Computed values

crystal  symmetry  system  method  result  measured
intermetallic ZrIrSn  P-62c, no. 190  -  r2SCAN  volume 19.2 Å³ per atom  ZrIrSn (P-62m): volume 18.88 Å³/atom (diffraction)
scandium iridium boride (ScIr2B2)  Fddd, no. 70  spin polarization neglected  r2SCAN  calculated band gap 0.00 eV  -